Simulation summary

HSE06 gives GaAlS$_2$Se [Cm] a bulk modulus of 31 GPa.
PET-OMAD-S (machine-learned potential) predicts that PtRh2 [Cmcm] has a bulk modulus of 287 GPa. Experimentally, Rh0.66Pt0.33 (fcc solid solution, Fm-3m) has a bulk modulus of 259 GPa (300 K, synchrotron XRD in diamond anvil cell).
PBEsol predicts that half-Heusler TiCoAs has a bulk modulus of 181 GPa.
HSE06 predicts that Hf$_2$Al [P6$_3$/mmc] has a bulk modulus of 118 GPa.